According to PET-OMat-S (machine-learned potential), Zn3As2 (space group P42/nmc) has a volume of 21.1 Å3/atom. Experiment gives it a volume of 20.33 Å³/atom (diffraction).
According to DFT (PBEsol), rhombohedral GaPt₈Lu₂Sb (space group No. 160) (pressure: 20 GPa) has a volume of 16.1 Å3/atom.